When tetragonal TeSe<sub>3</sub> [P4/mmm, tetragonal] (+1.6% [001] uniaxial strain, lateral dimensions fixed) is calculated with LDA, the calculated band gap is 0.00 eV.
We ran PBE on tetragonal CuGaTi<sub>2</sub>Se<sub>6</sub> [P4/mmm, tetragonal] and found that its formation energy is -0.24 eV/atom.
We ran MACE-MPA-0 (machine-learned potential) on tetragonal Zr<sub>3</sub>Ti<sub>3</sub>In<sub>2</sub>C<sub>2</sub> [P-4m2, tetragonal] (+2.25% isotropic strain within the (001) plane) and found that its volume is 17.7 Å³/atom.
When rhombohedral Pb<sub>2</sub>Si<sub>3</sub>C<sub>2</sub>Ge<sub>3</sub> [R3m, rhombohedral] is calculated with PET-OMat-S (machine-learned potential), the volume is 20.3 Å³/atom.
We ran PBE on monoclinic Ru<sub>2</sub>CuAl<sub>6</sub> [C2/m, monoclinic] and found that its shortest distance from Ru to its first shell of neighbours is 2.604 Å and its longest distance from Ru to its first shell of neighbours is 3.224 Å.
When rhombohedral indium gallium aluminum oxide InGaAl2O6 [R3, no. 146] (uniaxial [11-20] strain of +3%) is calculated with LDA, the mean electron effective mass is 0.30 m_e.
We ran MEAM (force field) on cubic AlN [F-43m, cubic] (+1% isotropic strain within the (111) plane) (remark: without LO-TO splitting) and found that its highest zone-center phonon frequency is 789 cm-1. When AlN (F-43m) is measured, the highest zone-centre phonon is 646 cm⁻¹ (film, infrared spectroscopic ellipsometry).
We ran PET-OMat-S (machine-learned potential) on tetragonal Fe<sub>3</sub>Pt<sub>2</sub>Co<sub>3</sub> [P-4m2, tetragonal] and found that its bulk modulus is 160 GPa.
We ran PBEsol on rhombohedral NaNbS<sub>3</sub> [R3c, rhombohedral] and found that its formation energy is -0.93 eV/atom.
We ran HSE06@PBE on orthorhombic LiSbWO<sub>6</sub> [Imma, orthorhombic] and found that its calculated band gap is 4.56 eV.
We ran PW91 on monoclinic Ga<sub>6</sub>P<sub>2</sub>AsSb<sub>3</sub> [Pm, monoclinic] and found that its calculated band gap is 0.00 eV.
We ran PBE on rhombohedral Bi<sub>3</sub>AlO<sub>6</sub> [R3, rhombohedral] (under biaxial strain of +3% in the (0001) plane, other dimensions fixed) and found that its mean distance to the nearest neighbour is 2.086 Å, its shortest distance from O to its first shell of neighbours is 1.956 Å and its longest distance from O to its first shell of neighbours is 2.065 Å.
When trigonal Cu<sub>2</sub>InGaO<sub>4</sub> [P-3m1, trigonal] (under biaxial strain of +2.4% in the (0001) plane, other dimensions fixed) is calculated with MACE-MPA-0+D3(BJ) (machine-learned potential), the energy relative to the unstrained cell is 11.55 meV/atom and the mean in-plane stress, positive in tension is 5.864 GPa.
When monoclinic K<sub>3</sub>SbFe<sub>2</sub>O<sub>6</sub> [C2/m, monoclinic] is calculated with PBE+U, the formation energy is -1.78 eV/atom.
We ran CHGNet 0.3.0 (machine-learned potential) on L12 AuCu<sub>3</sub> and found that its lowest optical phonon at the zone centre (negative if imaginary) is 85.63 cm⁻¹.
When rhombohedral ZrMoMn<sub>2</sub>Ru<sub>4</sub> [R-3m, rhombohedral] is calculated with PET-OMat-S (machine-learned potential), the shear modulus (Hill average) is 71.95 GPa, the Young's modulus (Hill average) is 193.6 GPa, the elastic constant C11 is 329.3 GPa, the elastic constant C12 is 159.7 GPa, the elastic constant C13 is 141.7 GPa and the elastic constant C33 is 337.6 GPa.
When moschelite (HgI) [I4/mmm, tetragonal] (pressurized to 3 GPa) is calculated with LDA, the hole mass (harmonic mean over directions) is 0.332 m_e.
When wurtzite GaP (-0.75% isotropic strain within the (0001) plane) is calculated with TASK, the calculated smallest direct gap is 2.373 eV. As measured, GaP (P63mc) has a band gap of 2.19 eV (nanostructure, film, 10 K, photoluminescence excitation).
When rhombohedral AlGaO<sub>3</sub> [R3c, rhombohedral] (+1.2% isotropic strain within the (0001) plane) is calculated with WC, the mean electron effective mass is 0.33 m_e.
We ran PBEsol on monoclinic Sc<sub>2</sub>AlN<sub>3</sub> [C2/c, monoclinic] and found that its shortest distance from Al to its first shell of neighbours is 2.088 Å and its longest distance from Al to its first shell of neighbours is 2.212 Å.
When KCoSn3O8 [Cm] is calculated with r2SCAN, the largest spin moment on one atom is 0.000 μB.
When Sm-type Li (+2% [0001] uniaxial strain, lateral dimensions fixed) is calculated with PET-MAD-S 1.6 (machine-learned potential), the lowest optical phonon at the zone centre (negative if imaginary) is 101.8 cm⁻¹.
When NbRuMo [P3m1] is calculated with revPBE, the volume is 16.1 Å³/atom.
We ran PBE on rock-salt LiBr ([001], [110] shear strain component = +1.8%) (remark: without LO-TO splitting) and found that its highest zone-center phonon frequency is 142 cm-1. When LiBr (Fm-3m) is measured, the highest zone-centre phonon is 171 cm⁻¹ (film, 295 K, far-infrared transmission minimum).
When ScCrH2 [Pmmm] is calculated with PBEsol, the density of states within about 0.2 eV of the Fermi level is 0.427 states/eV per atom, the mean Fermi velocity is 3.209 10⁵ m/s, the spin polarisation near the Fermi level is -13.02 % and the largest spin moment on one atom is 1.710 μB.
We ran PBEsol on trigonal ordered W<sub>0.5</sub>Mo<sub>0.5</sub>N [P-3m1, trigonal] (+2% isotropic strain within the (0001) plane) and found that its volume is 10.2 Å³/atom.
When cubic PbSnO<sub>3</sub> [Pm-3m, cubic] (keeping the PbTiO<sub>3</sub> lattice) is calculated with PET-OMat-S (machine-learned potential), the shear modulus (Hill average) is 108.3 GPa, the Young's modulus (Hill average) is 283.1 GPa, the elastic constant C11 is 430.2 GPa, the elastic constant C12 is 151.6 GPa and the elastic constant C44 is 91.48 GPa.
We ran TPSS on trigonal TaSiC<sub>2</sub> [P3m1, trigonal] (remark: doubtful: it includes the strain energy of another functional's geometry) and found that its formation energy is -0.05 eV/atom.
We ran B3LYP on rhombohedral Al<sub>4</sub>PAs<sub>2</sub>Sb [R3m, rhombohedral] (under uniaxial strain of +1% in the [0001] direction) and found that its calculated smallest direct gap is 1.924 eV.
When HfTa4NbC6 [P3m1] is calculated with PBEsol, the formation energy is -0.74 eV/atom.
We ran RPBE on orthorhombic PbMg<sub>3</sub>S<sub>2</sub>Se<sub>2</sub> [Cmmm, orthorhombic] and found that its hole mass (harmonic mean over directions) is 0.542 m_e.
We ran LAK on cubic EuBaHfTiO<sub>6</sub> [F-43m, cubic] and found that its net magnetic moment is 0.70 μB/atom.